Calculated properties

[DFT-r2SCAN] LiAgHgSnS4 [I-4, tetragonal]: V/N = 23.8 Å^3/atom
[DFT-r2SCAN] Sc5HfSe8 [Immm, orthorhombic]: B_0 = 66 GPa
[r²SCAN+D4] SiTe2 [P63mc, hexagonal]: shear elastic modulus = 10 GPa, tensile modulus = 26 GPa
[HSE06+D3] Cu2BeSiTe4 [I-42m, tetragonal]: formation enthalpy = -0.18 eV per atom
[DFT-r2SCAN] CsHf2N3 [P63/mmc]: surface energy weighted by Wulff facet area fractions = 0.40 J m⁻², fraction of the Wulff shape covered by the predominant {hkl} family = 76 %, elongation of the equilibrium morphology = 1
[DFT-r2SCAN] Hf11Al3B16 [P-6m2, hexagonal]: total magnetic moment per atom = 0.00 μ_B/atom
[r²SCAN+rVV10] NaInGe2 [C2221], neutral In vacancy, In-rich: E_form = 2.49 eV
[DFT-HSE06] Tl2Ti2O7 [Fd-3m, cubic]: total magnetic moment per atom = 0.00 μ_B/atom
[HSE06+D3] ErGeSe3 [R-3]: V/N = 25.4 Å^3/atom
[DFT-HSE06] LaTa3O9 [P21/m]: theoretical direct gap E_g^dir = 4.80 eV
[r²SCAN+rVV10] hcp Cd [P63/mmc, hexagonal]: formation enthalpy = 0.00 eV per atom [experiment: Cd (α): formation enthalpy = -0.14 kcal/mol (298 K, relative to γ-Cd)]
[r²SCAN+rVV10] BaLa2O4 [Pnma]: shear elastic modulus = 42 GPa, tensile modulus = 108 GPa
[DFT-HSE06] ZnV2O6 [Pbcn]: theoretical direct gap E_g^dir = 3.52 eV [experiment: ZnV2O6 (C2/m): smallest direct gap = 2.6 eV (powder, diffuse reflectance)]
[DFT-r2SCAN] Ti4CuAu3 [Pmm2, orthorhombic]: site magnetic moment (max.) = 0.92 Bohr magnetons, saturation magnetization = 0.00 T, absolute spin polarisation at the Fermi level = 0.00 %, min(E_non-FM) − E_FM = -9 meV per magnetic atom
[DFT-PBEsol] RbSc15O4 [P-6m2, hexagonal] (remark: the magnetic order is undecided): total magnetic moment per atom = 0.07 μ_B/atom
[DFT-r2SCAN] Pd2GaSi [P21, monoclinic]: V/N = 14.4 Å^3/atom
[the Bethe-Salpeter equation (on r²SCAN's bands)] Li60AgNb11O60 [P2/m, monoclinic], gap: HSE06: BSE binding energy of the lowest singlet exciton = 1.232 eV, singlet–triplet exchange splitting of the lowest exciton = 322.0 meV
[r²SCAN+U] MnTi2O6 [Pbcn, orthorhombic]: V/N = 9.9 Å^3/atom
[r²SCAN+U+rVV10] TlFe(CO3)(TeO3) [P1, triclinic]: B_0 = 37 GPa
[RPBE] (001)-oriented Ti22N29 surface [C2/m, monoclinic]: RPBE-calculated chlorine adsorption energy ΔE_Cl* = -0.52 eV
[r²SCAN+rVV10] Hg11Cd9Te4S16 [P-4, tetragonal]: formation enthalpy = -0.44 eV per atom
[r²SCANh] Ag10Ru(PO4)4F [C2]: V/N = 13.7 Å^3/atom
[r²SCAN with the RPA's correction] BaPt [P63/mmc, hexagonal]: mean energy of a vacancy set including the random-phase approximation correction = 1.57 eV
[DFT-r2SCAN] BaPtIn2 [Cmcm, orthorhombic]: total magnetic moment per atom = 0.00 μ_B/atom